| Compound | Symmetry | System | Method | Remark | Calculated band gap [eV] | lab value |
|---|---|---|---|---|---|---|
| monoclinic ordered PbSnTeS0.5Se0.5 | No. 8 | - | r2SCANh | - | 0.85 | - |
| trigonal BiNb2Na3O9 | No. 164 | - | HSE06 hybrid DFT | - | 3.27 | - |
| tetragonal Cd4Sr | No. 139 | - | DFT (PBEsol) | - | 0.00 | - |
| SrB2PtO6 | R-3 | +3% biaxial strain in the (11-20) plane | r2SCAN0 | - | 4.93 | - |
| rhombohedral ordered Cd0.8Hg0.2S0.8Se0.2 | No. 160 | - | r2SCAN meta-GGA | - | 0.82 | - |
| rhombohedral Ru3Zr2Si | No. 166 | - | HSE06 hybrid DFT | - | 0.00 | - |
| YPd | Cmcm | - | WC | - | 0.00 | - |
| MgZrPdZn | F-43m | - | DFT (PBEsol) | - | 0.00 | - |
| monoclinic Al3Rh2Ti | No. 6 | - | HSE06 hybrid DFT | - | 0.00 | - |
| tetragonal Na4OBrI | No. 107 | - | TASK | - | 4.63 | - |
| trigonal Al2In4N5As | No. 156 | - | HSE06 hybrid DFT | - | 0.00 | - |
| L12 PtPd3 | Pm-3m | -3% biaxial strain in the (001) plane, other dimensions held | DFT (PBEsol) | - | 0.00 | - |
| hexagonal ZnBaBO3F | No. 174 | (11-20) biaxial strain, ε = +1% | RS-DDH | - | 6.96 | unstrained ZnBaBO3F (P-6): optical gap 5.56 eV (UV cut-off) |
| LiScAuAl | F-43m | - | r2SCANh | - | 0.87 | - |
| tetragonal SnMnCd | No. 129 | - | HISS | not the ground state | 0.00 | - |
| rhombohedral AgScTe2 | No. 160 | - | r2SCAN0 | - | 1.73 | - |
| monoclinic Hf2Na2O5 | No. 12 | - | HSE06 hybrid DFT | - | 5.07 | - |
| Pt3Pd | Pm-3m | - | r2SCAN meta-GGA | - | 0.00 | - |
| trigonal WVSi2C4 | No. 156 | - | DFT (PBEsol) | - | 0.00 | - |
| cristobalite-type GeO2 | No. 92 | (100) biaxial strain, ε = -0.5% | r2SCAN meta-GGA | - | 4.20 | unstrained GeO2 (rutile, P42/mnm): band gap 4.6 eV (single crystal, spectroscopic ellipsometry) |
| Cd2HgZnSe4 | Cm | +1.6% biaxial strain in the (001) plane | r2SCAN meta-GGA | - | 0.57 | - |
| tetragonal Sc2Ca2O5 | No. 123 | - | B3LYP | - | 4.19 | - |
| monoclinic AsNO | No. 9 | - | r2SCAN meta-GGA | - | 3.09 | - |
| rhombohedral LaKTe2 | No. 166 | - | DD-RSH-CAM | - | 2.61 | - |
| W3NbMo2Ru3Ni3 | P-1 | - | r2SCAN+rVV10 | - | 0.00 | - |
| rhombohedral AuRb2Br | No. 166 | same cell size and shape as Rb2AuCl | DD-RSH-CAM | - | 4.18 | - |
| Ag3NbS3Se | R3m | on the lattice of Ag3VS3Se | HSE06 hybrid DFT | - | 2.50 | - |
| cubic PdBaTe | No. 216 | same cell size and shape as CaPdTe | DFT-LDA | - | 0.81 | - |
| trigonal Al2NbTi5C4 | No. 156 | - | DFT (PBEsol) | - | 0.00 | - |
| trigonal PbLaSbO6 | No. 149 | P = 20 GPa | DD-r2SCANH | - | 5.21 | - |
| tetragonal Al2MgGeN4 | No. 121 | - | AM05 | - | 3.27 | - |
| Al2PSb | R3m | - | HSE06 hybrid DFT | - | 1.07 | - |